Computed values

We ran DFT (PBEsol) on the (10-10) facet of hexagonal rhodium monoboride (5.8 Å thick) and found that its work function is 4.50 eV.
We ran DFT-LDA on the (11-20) surface of B2NP in R3m (7.2 Å film) (remark: doubtful: the gap is so narrow that the bands may be crossed or inverted) and found that its calculated bandgap is 0.10 eV.
We ran r²SCAN+rVV10 on TaSe2 in P63/mmc and found that its calculated bandgap is 0.00 eV. In the lab, TaSe2 (P63/mmc) shows a band gap of 0 eV (a metal, no gap).
We ran DFT (PBEsol) on TiNbC2 in P4/mmm, no. 123 and found that its mean atomic volume is 10.5 Å³/atom.
When a substitutional La impurity at the Zr site (La_Zr) in HZO in Cmmm, no. 65 (sublattice concentration 1/4) is calculated with r2SCAN meta-GGA, the a is 6.880 angstrom, the b lattice parameter is 6.943 angstrom, the c lattice constant is 3.315 angstrom, the mean dopant-site bond length (CN = 6) is 2.336 angstrom and the ΔV/V (per-atom volumes) is 4.408 %.
We ran vdW-DF2 on the (11-20) facet of copper chromium diselenide in R3m, no. 160 (7.4 Å thick) (remark: doubtful: it includes the strain energy of another functional's geometry) and found that its surface energy σ is 0.45 J/m2.
We ran DFT (PBE) on the (010) surface of ZrTiS4 in P21/m (5.6 Å film) and found that its EA is 5.57 eV.
When Al substituting for Si (site 8 of 8) in Hf3TaTi4Si8 in Pm (6.25% Al) is calculated with r2SCAN meta-GGA, the N(E) within ~0.4 eV of E_F is 0.372 states/eV per atom.
We ran DFT-LDA on a neutral vacant Ge site (Va_Ge) in RuPd2NiGe2 in P-4m2, no. 115 (24-atom supercell, referenced to the pure elements) (remark: doubtful: it includes the strain energy of another functional's geometry) and found that its defect formation energy is 3.24 eV.
When a substitutional Mg impurity at the Bi site (Mg_Bi) in a sheet of BiSbSe3 (sublattice concentration 1/4) is calculated with DFT (PBEsol) (remark: doubtful), the work function is 5.44 eV.
When the (110) facet of full-Heusler Co2FeAl (4.0 Å thick) is calculated with DFT (PBEsol), the surface energy σ is 2.55 J/m2.
We ran DFT (PBEsol) on Li substituting for Zn in Mg2ZnO3 in P2/m (1 in 8) (remark: doubtful: the moment doesn't fit the electron count, so bands are partly filled on this k-mesh) and found that its calculated widest gap in the density of states around E_F is 2.938 eV and its calculated gap between the highest occupied and lowest unoccupied levels is 0.000 eV.